DFT results

Task: estimate the PET-OMat-S (machine-learned potential) result for Ruddlesden-Popper Sr3Fe2O6 (space group No. 139) ((110)-plane biaxial strain: +1.2%).
Answer: total energy per atom referenced to zero strain 3.009 meV per atom and average in-plane stress (σxx + σyy)/2 (tensile > 0) 2.711 GPa

Task: estimate the PET-OMat-S (machine-learned potential) result for Ca2AgAuP2 (space group No. 187).
Answer: E_form -0.82 eV per atom

Q: What does PBE0@PBE give for ordered Ge0.25Si0.75O2 (space group No. 71) ([010], [100] shear strain component = +4.5%)?
A: The calculated bandgap energy is 6.64 eV.

Q: What does EAM (force field) give for AgAl (space group R-3m) (+2.4% uniaxial strain along [0001]) (remark: doubtful: it relaxed to a cell whose proportions differ from the given one's by over 8%)?
A: The average volume per atom is 16.8 Å³ per atom.

Q: What does DFT-PBEsol give for In3P2Sb (space group P3m1) (remark: without LO-TO splitting)?
A: The maximum zone-center phonon frequency (no LO-TO splitting) is 310 cm^-1.
Experimentally, In3P2Sb (alloy, F-43m) has a highest zone-centre phonon of 295 cm⁻¹ (film, room-temperature Raman scattering).

Q: What does PET-OMat-S (machine-learned potential) give for orthorhombic magnesium metasilicate perovskite (2.5 GPa)?
A: The enthalpy difference with respect to the Cm structure is -160.2 meV per atom.

Task: estimate the HSE06@PBE result for GaAlO3 (space group R3) (+2.25% biaxial strain in the (0001) plane, other dimensions held).
Answer: calculated direct band gap 4.785 eV
As measured, GaAlO3 (alloy, R-3c) has a band gap of 6.45 eV (film, XPS energy-loss onset).

Q: What does DFT-PBEsol give for ordered Mg0.5Zn0.5O (space group No. 156) (+3% (0001) biaxial strain, out-of-plane dimension fixed)?
A: The static k value is 8.7.

Task: estimate the EAM (force field) result for body-centered cubic molybdenum.
Answer: average volume per atom 15.6 Å³ per atom
Experimentally, Mo (Im-3m) has a volume of 15.58 Å³/atom (diffraction).

Q: What does GLLB-SC give for CO2 (space group Ima2)?
A: The electron band mass is 1.17 m_e.

Q: What does rSCAN give for PbHgS2 (space group No. 166) (remark: doubtful)?
A: The hole eff. mass (directional harmonic avg.) is 0.441 m_e.

Q: What does DFT-PBEsol give for WMoSi4 (space group P2) (+1% biaxial strain in the (100) plane)?
A: The a is 4.558 Å, the b-axis lattice constant is 6.656 Å, the c-axis lattice parameter is 8.017 Å, the ρ is 8.030 g/cm³, the average nearest-neighbour interatomic distance is 2.574 Å and the shortest W nearest-neighbour distance is 2.588 Å.

Q: What does revPBE give for NbTi2VO8 (space group No. 35)?
A: The N(E) within ~0.4 eV of EF is 0.368 states/eV per atom, the spin polarization around the Fermi energy is 82.96 % and the largest local spin magnetic moment μ_spin is 1.522 μ_B.

Task: estimate the DFT-PBEsol result for bcc iron (space group No. 229).
Answer: Debye temperature ΘD from the average sound velocity 528.2 K
Experiment gives it a Debye temperature of 453 K (calorimetric, fitted to heat capacity curve).

Task: estimate the DFT-r2SCAN result for Rb2KAlF6 (space group No. 225).
Answer: average volume per atom 16.2 Å³ per atom

Task: estimate the PBE+D3(BJ) result for corundum-type In2O3 (space group R-3c).
Answer: average volume per atom 13.2 Å³ per atom
When it is measured, the volume is 12.61 Å³/atom (diffraction).